DFT results

Crystal  Space group  Functional  Result  expt.
A-type O3Pr2  P-3m1  BLYP  length of lattice vector a 3.940 Å; unit-cell parameter c 6.277 Å  a = 3.85, c = 6 Å (powder X-ray diffraction)
Fe2As (iron arsenide)  P4/nmm  r²SCAN+D4  bulk modulus B0 110 GPa  bulk modulus = 168.6 GPa (high-pressure synchrotron X-ray diffraction)
Sr5Nb4O15 (strontium niobium oxide)  P-3c1  PBE+D3  volume 13 A^3/atom  volume = 13.30 Å³/atom (293 K, diffraction)
TbPO4  I41/amd  rVV10  E_form -3.2 eV atom⁻¹  formation enthalpy = -3.401 eV/atom (powder, 298.15 K, oxide-melt solution calorimetry)